crystal, space group, system, theory, remark, result, measured
InGaPSb, Pmm2, "+2.4% biaxial strain in the (100) plane, other dimensions held", GGA-PBEsol, -, computed band gap Eg 0.0 eV, -
MnMg3Sr4F16, Cm, -, PBE+U, -, formation enthalpy -3.9 eV atom⁻¹, -
AlCaLiP2, Pmmm, -2.25% biaxial strain in the (001) plane, PET-MAD-S 1.6 (machine-learned potential), -, cell volume per atom 23 Å^3/atom, -
Na3AsSe4, I-43m, on the lattice of Na3PSe4, GGA-PBEsol, -, Poisson's ratio νH in the Hill approximation 0.351; longitudinal sound velocity vl (polycrystalline) 3.049 km/s; polycrystalline transverse sound velocity 1.461 km/s; Debye temperature from elastic constants 170.3 K, -
HfZrN2, P4/mmm, -, revTPSS, -, density of states within about 0.2 eV of the Fermi energy 0.316 states/eV per atom; mean Fermi velocity ⟨vF⟩ 9.942 10⁵ m/s, -
KScHf2O6, Amm2, -, GGA-PBE, doubtful, me* 2.11 m0, -
MoWSe4, -, "2D slab, +1% biaxial strain in its plane", GGA-PBEsol, -, electron affinity 3.8 eV, -
delta-WN, P-6m2, -, GGA-PBE, -, density of states within about 0.2 eV of the Fermi energy 0.493 states/eV per atom; mean Fermi velocity ⟨vF⟩ 7.311 10⁵ m/s, -
SiO2, C2, +1% biaxial strain in the (001) plane, GGA-PBE, -, E_strain 1.043 meV per atom; half-trace of the in-plane stress tensor (compression negative) 1.162 GPa, -
Au, Fm-3m, -, r2SCAN meta-GGA, -, cell volume per atom 18 Å^3/atom, volume 16.96 Å³/atom (diffraction)
MgZn3SSe3, Pm, -1% biaxial strain in the (001) plane, r2SCAN meta-GGA, -, mh* (harmonic average over directions) 0.376 m0; E_strain 1.089 meV per atom; half-trace of the in-plane stress tensor (compression negative) -0.749 GPa, -
Pd6FeMn, Fm-3m, -, GGA-PBE, -, density of states within about 0.2 eV of the Fermi energy 0.804 states/eV per atom; spin polarisation near the Fermi level -24.95 %; isotropic shear modulus μ (Hill approximation) 63.84 GPa; Young's modulus E in the Hill approximation 169.1 GPa; stiffness matrix element C11 210.3 GPa; stiffness matrix element C12 136.1 GPa, -